Computed values

* NbF5 in C2/m: MS2 volume 15.8 Å³/atom; vs observed: volume = 14.72 Å³/atom (diffraction)
* Cr3B4 in Immm: revPBE formation energy -0.45 eV/atom; vs observed: formation enthalpy = -281.2 kJ/mol (orthorhombic, 298 K)
* rocksalt MgS: SCAN elastic constant C33 154 GPa, elastic constant C44 60.9 GPa, elastic constant C66 60.9 GPa
* β-brass (CuZn) in Pm-3m: OFR2 longitudinal speed of sound 4.65 km/s, transverse speed of sound 2.05 km/s, Debye temperature 261 K; vs observed: Debye temperature = 299 K
* Zr2Co in I4/mcm: r²SCAN spin moment of Zr 0.00 μB, spin moment of Co 0.86 μB
* Hg3Se2Br2 in C2/m: r²SCAN+D4 calculated band gap 1.80 eV; vs observed: band gap = 2.22 eV (direct)
* RuO2 in Pa-3: RPBE isotropic shear modulus 142 GPa, isotropic Young's modulus 361 GPa, isotropic Poisson's ratio 0.268, elastic constant C11 434 GPa, elastic constant C12 172 GPa, elastic constant C13 172 GPa
* Na6Si3OS8 in P21/c, on the r2SCAN structure: CAM-B3LYP calculated least direct gap 7.52 eV
* rhombohedral B4C in R-3m: optB86b-vdW formation energy -0.04 eV/atom; vs observed: formation enthalpy = -71 kJ/mol, or -0.147 eV/atom (298 K)
* β-PbO2 in P42/mnm: r²SCAN formation energy -0.93 eV/atom; vs observed: formation enthalpy = -276.65 kJ/mol, or -0.95576 eV/atom (298 K)
* alpha-Al2O3: MS2 volume 8.5 Å³/atom; vs observed: volume = 8.50 Å³/atom (diffraction)
* cubic BN: rev-vdW-DF2 TO phonon at Γ 1032 cm⁻¹; vs observed: zone-centre TO phonon = 1054.7 cm⁻¹ (cubic, zinc blende, 298 K, Raman scattering)
* zircon-type YPO4: MS2 volume 11.9 Å³/atom; vs observed: volume = 11.90 Å³/atom (diffraction)
* sulvanite Cu3NbS4 in P-43m: r²SCAN calculated least direct gap 2.26 eV
* L21 Ni2ZrSn: PBE+D3 lattice constant a 6.242 Å; vs observed: a = 6.266 Å (diffraction)
* triclinic ZnMoO4: PBE+U volume 15.3 Å³/atom; vs observed: volume = 14.27 Å³/atom (diffraction)